Simulation summary

We ran PBE on Fe2CoNi2 intermetallic [#44] and found that its magnetic moment is 1.63 μB/atom.
We ran r²SCAN on the (1 1 1) face of Be3Mn intermetallic [#221] (9.3 Å thick layer) and found that its magnetic moment is 0.43 μB/atom.
When the manganese rhenium antimonide MnReSb8 [#1] is calculated with PBEsol, the magnetic moment is 0.16 μB/atom.
When the (100) surface of FeMoAs2 [Pmn21] (6.7 Å film) is calculated with PBE, the magnetic moment is 0.64 μB/atom.
We ran PBE on the (1 1 0) face of MnNiAgGa intermetallic [#99] (8.1 Å thick layer) and found that its magnetic moment is 0.93 μB/atom.
We ran LDA on CoNiAg2Cu4 intermetallic [#129] and found that its magnetic moment is 0.14 μB/atom.
We ran PBEsol on the Cr3S4-type tricobalt tetraselenide (0 0 1) surface (10.6 Å thick layer) and found that its magnetic moment is 0.08 μB/atom.
We ran PBEsol on the (001) surface of CoNi [Pmmn] (17.1 Å film) and found that its magnetic moment is 1.23 μB/atom.
We ran vdW-DF2 on the (0 1 0) face of titanium vanadium oxide TiVO4 [#65] (9.9 Å thick layer) and found that its magnetic moment is 0.17 μB/atom.
When the manganese zinc sulfide Mn2ZnS3 [#71] is calculated with LDA (remark: not the ground state), the magnetic moment is 1.48 μB/atom.
We ran PBE on cubic double perovskite Ba2CaOsO6 and found that its magnetic moment is 0.20 μB/atom.
When TaVZr2C2N2 [#6] is calculated with r²SCAN, the magnetic moment is 0.25 μB/atom.
We ran PBE on Co2SiGe [P4/mmm] and found that its magnetic moment is 0.32 μB/atom.
We ran PBEsol on the L21 FeCo2In (1 1 0) surface (6.2 Å thick layer) and found that its magnetic moment is 1.30 μB/atom.
We ran PBEsol on the (0 0 1) face of rubidium iron sulfide RbFeS2 [#15] (9.5 Å thick layer) and found that its magnetic moment is 0.50 μB/atom.
Measurements on Fe0.6Ni0.4 (alloy, Fm-3m) find a saturation moment per atom of 1.8 μB (experimental value quoted from Swartzendruber et al.). We ran PBE on Fe3Ni2 intermetallic [#166] and found that its magnetic moment is 1.87 μB/atom.